Computed values

r2SCAN+rVV10 gives Tl4CdTe3 in I4/mcm, no. 140 a formation energy per atom of -0.34 eV/atom.
r2SCAN+rVV10 gives K2NiO3 in Cmcm, no. 63 a formation energy per atom of -1.29 eV/atom.
r2SCAN+rVV10 gives Rb3BiBr6 in R3 a formation energy per atom of -1.53 eV/atom.
DFT (PBE) predicts that BaCaTm2O5 in Cmcm has a formation energy per atom of -3.22 eV/atom.
r2SCAN meta-GGA predicts that ThReSi in I4_1md, no. 109 has a formation energy per atom of -0.33 eV/atom.
r2SCAN meta-GGA gives Na2Pt2In in P-3m1, no. 164 a formation energy per atom of -0.37 eV/atom.
DFT (PBE) predicts that LiBS2 in Pna2_1, no. 33 has a formation energy per atom of -0.79 eV/atom.
DFT-LDA predicts that Ir2BeSi in Fm-3m, no. 225 has a formation energy per atom of -0.69 eV/atom.
r2SCAN meta-GGA gives NiCu3Sb2 in P-4m2, no. 115 a formation energy per atom of -0.03 eV/atom.
r2SCAN meta-GGA gives Ca3Co7Ni2B6 in Cmmm, no. 65 a formation energy per atom of -0.25 eV/atom.
r2SCAN+rVV10 gives CrSbTe in P2_13, no. 198 a formation energy per atom of -0.26 eV/atom.
r2SCAN meta-GGA gives NaBiAl2O6 in R3, no. 146 a formation energy per atom of -2.18 eV/atom.
r2SCAN+D3 predicts that BiSbTeSe2 in R3m, no. 160 has a formation energy per atom of -0.32 eV/atom.
r2SCAN meta-GGA gives Ba2SnSb2S6 in P-3, no. 147 a formation energy per atom of -1.11 eV/atom.
r2SCAN meta-GGA predicts that LiAgF3 in P2_1/c, no. 14 has a formation energy per atom of -2.02 eV/atom.
r2SCAN meta-GGA gives Cu6ZrWS8 in F-43m, no. 216 a formation energy per atom of -0.65 eV/atom.
r2SCAN+U predicts that Co3O5 in C2/c has a formation energy per atom of -1.05 eV/atom.
DFT (PBE) gives TiNBr in Pmmn, no. 59 a formation energy per atom of -1.39 eV/atom.
DFT (PBE) predicts that SmAuGe in P6_3mc, no. 186 has a formation energy per atom of -0.85 eV/atom.
r2SCAN meta-GGA predicts that Ti6RuB2 in Cmmm has a formation energy per atom of -0.53 eV/atom.
DFT (PBE) predicts that USb2O6 in C2/m, no. 12 has a formation energy per atom of -2.08 eV/atom.
r2SCAN0 predicts that rock-salt NaCl in Fm-3m has a formation energy per atom of -2.13 eV/atom. Measurements on it find a formation enthalpy of -413 kJ/mol (NaCl type, 298 K).
DFT (PBE) predicts that LaCrOSe2 in Pnma has a formation energy per atom of -1.83 eV/atom.
r2SCAN+rVV10 predicts that NaLi2F6 in C2/m, no. 12 has a formation energy per atom of -2.08 eV/atom.
r2SCAN meta-GGA predicts that Ca2BN2F in R-3m, no. 166 has a formation energy per atom of -2.00 eV/atom.
r2SCAN meta-GGA predicts that BaCo3O6 in Cmcm has a formation energy per atom of -1.73 eV/atom.
r2SCAN+D4 predicts that TaTeSe in P6_3mc, no. 186 has a formation energy per atom of -0.67 eV/atom.
r2SCAN meta-GGA gives Co2FeAl in I4/mmm, no. 139 a formation energy per atom of -0.37 eV/atom. Experiment gives Co2FeAl (alloy, Pm-3m) a formation enthalpy of -90 kJ/mol, or -0.2332 eV/atom (298 K, high-temperature direct synthesis calorimetry).
r2SCAN meta-GGA predicts that Mo2Mn3Si in P6_3/mmc, no. 194 has a formation energy per atom of -0.15 eV/atom.
r2SCAN meta-GGA gives MnSbF8 in P21 a formation energy per atom of -2.55 eV/atom.
r2SCAN meta-GGA gives Rb2BaOs2O7 in I4/mmm, no. 139 a formation energy per atom of -1.72 eV/atom.
r2SCAN meta-GGA gives LiLaO2 in P2_1/c, no. 14 a formation energy per atom of -3.04 eV/atom.